DFT-HSE06 predicts that a boron atom occupying a carbon lattice site (B_C) (site 2 of 6) in C₆HfSi₅ (Pm, #6) (1 in 12) (remark: doubtful) has a net spin magnetic moment per cell of 0.250 μ_B and a largest local magnetic moment (spin contribution) of 0.061 μ_B. DFT (LDA) predicts that a sheet of rhombohedral GeSe (R3m) (1 layer) (remark: doubtful) has an E_vac − E_VBM of 6.01 eV. As measured, GeSe (orthorhombic layered, Pnma) has an ionisation energy of 5.48 eV (XPS).